According to PBEsol, the (11-20) surface of RuCoSi2Sb2 (R3m) (4.2 Å film) has a work function Φ of 4.64 eV.
According to PBEsol, the (11-20) surface of MgZnO2 (P-6m2) (3.5 Å film) has a calculated direct band gap of 2.850 eV. As measured, MgZnO2 (alloy, P63mc) has a band gap of 4.5 eV (film).
At the PBEsol level, rhombohedral Nb$_{3}$SrO$_{6}$ (R3m) shows a volume of 11.8 Å³ per atom.
At the HSE06@PBE level, a (10-10) film of BaCl2 (about 14 Å thick, with F for the outermost Cl) shows a calculated energy band gap of 6.23 eV.
According to PBE, triclinic ordered Li$_{2}$GeSe$_{2.5}$S$_{0.5}$ (P1) has a volume of 23.7 Å³ per atom.
At the HSE06+D3(BJ) level, HfMoO5 (Pmc21) shows a calculated energy band gap of 1.59 eV.
At the LDA level, m-ZrO$_{2}$(001) surface (film thickness 5.2 Å) shows an electron affinity (EA) of 3.57 eV. In the lab, ZrO2 (phase not stated) shows an electron affinity of 2.07 eV.
According to PBEsol, In2TeS2 (Cc) has a density ρ of 4.871 g cm⁻³, a mean nearest-neighbour (NN) spacing of 2.511 Å, a unit cell dimension a of 7.105 Å, a b-axis length of 12.03 Å, a unit cell dimension c of 7.117 Å and a conventional unit-cell parameter β of 109.3 deg.
According to PBE, cubic AlAgRuTi(110) surface (F$\bar{4}$3m) (film thickness 4.4 Å) has a surface formation energy of 1.40 J/m².
According to PBEsol, W substituting for Ti in TiSi (Cmmm) (1 in 16) has an electronic density of states near the Fermi level (within about 0.4 eV) of 0.601 states/eV per atom.
At the PBEsol level, a neutral Ga-on-P antisite (site 1 of 2) in Ga6P2AsSb3 (Pm) (24-atom cell) shows a calculated energy separation between the highest filled and lowest empty states of 0.000 eV.
According to PBEsol, orthorhombic ordered InP$_{0.8}$As$_{0.2}$(100) surface (Imm2) (film thickness 8.5 Å) (remark: doubtful: it includes the strain energy of another functional's geometry) has a surface formation energy of 0.67 J/m².
According to PBEsol, Ge-I(001) surface (H-capped slab of thickness 9.9 Å) has a calculated direct band gap of 1.089 eV.
According to MACE-MPA-0 (machine-learned potential), orthorhombic MgGeN$_{2}$(100) surface (film thickness 13.7 Å) has a surface formation energy of 1.72 J/m².
At the PBE+D3(BJ) level, trigonal HfO$_{2}$ (P$\bar{3}$m1) shows a calculated direct band gap of 4.920 eV. As measured, HfO2 (monoclinic, P21/c) has a smallest direct gap of 5.61 eV (powder, 300 K, diffuse reflectance).
According to PBE, the (010) surface of VTaO4 (Cmmm) (13.5 Å film) has an electronic density of states near the Fermi level (within about 0.2 eV) of 0.532 states/eV per atom, a spin polarisation near the Fermi level of 98.85 % and a largest atomic spin magnetic moment of 1.740 μB.
According to WC, the (001) surface of Rh (Fm-3m) (5.7 Å film) has a work function Φ of 5.06 eV. As measured, Rh (Fm-3m) has a work function of 5.03 eV (photoelectric).
At the PBEsol level, tetragonal Al$_{2}$NiRu(110) surface (P4/mmm) (film thickness 10.5 Å) shows a work function Φ of 4.89 eV.
According to PBEsol, orthorhombic ordered W$_{0.75}$Mo$_{0.25}$ (Immm) has an electronic density of states near the Fermi level (within about 0.2 eV) of 0.494 states/eV per atom and an average electron speed at the Fermi level of 7.446 10⁵ m/s.
According to PBE, the (010) surface of MgScGe2 (Amm2) (6.1 Å film) (remark: doubtful: it includes the strain energy of another functional's geometry) has a surface formation energy of 1.13 J/m².
At the PBEsol level, v$_{\mathrm{Li}}^{0}$ in cubic TiSrLiH$_{6}$ (F$\bar{4}$3m) (cell size N$_{atoms}$ = 36) shows a net spin magnetisation per cell of 3 μB and a largest atomic spin magnetic moment of 0.575 μB.
At the HSE06@PBE level, orthorhombic SnPbS$_{2}$(010) surface (Amm2) (film thickness 8.1 Å) shows an E$_{vac}$ − E$_{VBM}$ of 5.57 eV.
At the PBE level, monoclinic ordered Ta$_{0.25}$Nb$_{0.75}$O$_{2}$ (C2/m) shows a mean Nb–neighbor distance (6 nearest neighbors) of 2.069 Å.
At the PBE0+D4 level, CuPt-ordered In$_{0.5}$Ga$_{0.5}$Sb shows a calculated direct band gap of 0.765 eV. Experiment gives In0.5Ga0.5Sb (alloy, F-43m) a band gap of 0.34 eV.
At the AM05 level, monoclinic ordered Mg$_{0.25}$Cd$_{0.5}$Hg$_{0.25}$Se(010) surface (Cm) (film thickness 8.6 Å) shows an E$_{vac}$ − E$_{VBM}$ of 5.85 eV.
At the PBEsol level, Pb$_{\mathrm{Ga}}$ in trigonal ordered In$_{0.75}$Ga$_{0.25}$N (P3m1) (substituted fraction x = 1/4) shows a unit cell dimension a of 3.490 Å, a unit cell dimension c of 11.30 Å, an average nearest-neighbor distance at the 4-coordinate dopant site of 2.267 Å and a lattice volume change on a per-atom basis of 3.014 %.
According to PBEsol, orthorhombic W$_{3}$Ta (Cmmm) has an electronic density of states near the Fermi level (within about 0.2 eV) of 0.373 states/eV per atom, an average electron speed at the Fermi level of 7.493 10⁵ m/s, a shear modulus (VRH average) of 132.9 GPa, a Hill-averaged Young's modulus of 347.2 GPa, a Poisson's ratio from the Hill-averaged bulk and shear moduli of 0.306 and a longitudinal wave speed c$_{L}$ in a polycrystal of 5.011 km s⁻¹.
According to PBEsol, bcc Fe(111) surface (Im$\bar{3}$m) (film thickness 4.1 Å) (remark: doubtful: it includes the strain energy of another functional's geometry) has a surface formation energy of 3.29 J/m². As measured, Fe (δ, Im-3m) has a mean surface energy of 2.08 J/m² (polycrystal).
According to PBEsol, trigonal ordered Cs$_{0.5}$Rb$_{0.5}$Cl(10$\bar{1}$0) surface (P$\bar{3}$m1) (film thickness 4.0 Å) has a mean nearest-neighbour (NN) spacing of 3.145 Å, a film thickness (nucleus to nucleus) of 1.580 Å and a separation of the closest pair of atoms of 3.109 Å.
According to PBEsol, a neutral N interstitial in ZrTiN2 (P3m1) (36-atom cell) has an electronic density of states near the Fermi level (within about 0.4 eV) of 0.300 states/eV per atom.
According to LAK, v$_{\mathrm{O}}^{0}$ (site 1 of 4) in monoclinic ordered LuTa$_{0.5}$Nb$_{0.5}$O$_{4}$ (P2) (cell size N$_{atoms}$ = 24) has a calculated largest eigenvalue gap in the neighborhood of the Fermi level of 2.341 eV and a calculated energy separation between the highest filled and lowest empty states of 1.389 eV.
According to PBE, the (100) surface of PdNiGeSi (Pmn21) (5.0 Å film) has a work function Φ of 4.47 eV.